compound; symmetry; case; method; remark; result; lab value
In2HfO5; #63; -; DD-RSH-CAM+SOC; -; theoretical band gap 5.45 eV; -
Rb2YScS4; #164; -; hybrid DFT (HSE06); -; theoretical band gap 3.07 eV; -
MoSiGe; #153; -; DFT (r2SCAN); -; "highest zone-center phonon frequency of the computed cell 356.0 cm⁻¹; mixing enthalpy with respect to P6222 MoSi2 and P6222 MoGe2 32.72 meV atom⁻¹"; -
barium cyanamide; #166; -0.5% biaxial strain parallel to (0001); LC-ωPBE; -; theoretical band gap 9.24 eV; -
LiGeP; #160; -; DFT (LDA); -; theoretical band gap 0.75 eV; -
NiPtCu8; #83; +0.8% biaxial strain parallel to (001); EAM (force field); without LO-TO splitting; ω_max(Γ) 285 cm⁻¹; -
Sr4SbBiO; #107; -; DFT (PBEsol); -; effective mass of electrons 0.19 mₑ; -
Sn2Si2CGe3; #38; under 6 GPa pressure; hybrid DFT (HSE06); -; V/N 20.1 Å³/atom; -
Ti3S2Se4; #156; -1% biaxial strain parallel to (0001); r2SCAN+D3(BJ); -; "cell length a 3.454 Å; unit cell dimension c 17.95 Å; density ρ 4.688 g/cm^3; mean NN distance 2.478 Å; d_min(Se–first shell) 2.527 Å; distance from selenium to the furthest atom in its first coordination sphere 2.554 Å"; -
In5GaAsPSb4; Cm; +0.5% uniaxial strain along [100]; PET-MAD-S 1.6 (machine-learned potential); -; "total energy per atom referenced to zero strain 0.109 meV atom⁻¹; uniaxial tensile stress (negative in compression) 0.225 GPa"; -
Gd2S3-type scandia; -; -; DFT (PBEsol); -; "lowest zone-centre optic mode frequency (negative when imaginary) 94.76 cm⁻¹; average ε_∞ 5.686; direction-averaged n(0) 2.385"; Sc2O3 (Ia-3): electronic permittivity 4 (from n squared), refractive index 1.9943 (single crystal, at 589.3 nm, small-prism refractometry)
MgCdSi2Sb2As2; #5; -; PET-OMAD-S (machine-learned potential); -; V/N 26.5 Å³/atom; -
Zr2Ru; P-3m1; -; DFT (r2SCAN); -; theoretical band gap 0.00 eV; -
LaPdGa6; #123; -; DFT (PBEsol); -; enthalpy of formation -0.56 eV atom⁻¹; -
Nb2WTaC4; #8; -; PET-OMat-S (machine-learned potential); -; V/N 11.4 Å³/atom; -
PtAuAl2; #225; lattice fixed to that of PtPdAl2; DFT (r2SCAN); -; "mean NN distance 2.648 Å; mean Au-site bond distance (CN = 8) 2.648 Å"; -